Computed values

| Formula | Space group | System | Theory | Remark | V/N [Å^3/atom] | measured |
|---|---|---|---|---|---|---|
| PbS2 | Pnnm | - | PET-MAD-S 1.6 (machine-learned potential) | - | 28.0 | - |
| 1T-TiSe2 | - | - | r2SCAN+D3(BJ) | - | 21.8 | volume 21.60 Å³/atom (diffraction) |
| MnZnSi | I4/mmm | - | HSE12s | doubtful | 17.6 | - |
| TiNbGaC | P-6m2 | - | rMS-RPBEl | - | 14.0 | - |
| NiGaP | F-43m | - | MACE-MPA-0 (machine-learned potential) | - | 14.3 | - |
| Y2S3 | Fddd | - | PET-OMAD-S (machine-learned potential) | - | 25.1 | Y2S3 (P21/m): volume 23.57 Å³/atom (293 K, diffraction) |
| La2PdIrAl4 | Amm2 | - | r2SCAN | - | 21.3 | - |
| Mg3AgCu2 | P4/mmm | - | SOGGA11 | - | 17.5 | - |
| Ta4NbW | C2/m | - | PBEsol | - | 17.2 | - |
| HfZrIn | P63/mmc | - | PBEsol | - | 21.3 | - |
| BiAsSe3 | R3m | P = 3 GPa | PET-OMat-S+D3(BJ) (machine-learned potential) | - | 23.9 | - |
| CsSnGaF6 | P1 | -1.2% uniaxial strain along [001] | CAM-B3LYP | - | 18.8 | - |